Computed values

stannite Cu2CdSnSe4 (I-42m)
functional: PBEsol0
theoretical energy band gap: 1.13 eV
experiment: band gap = 0.98 eV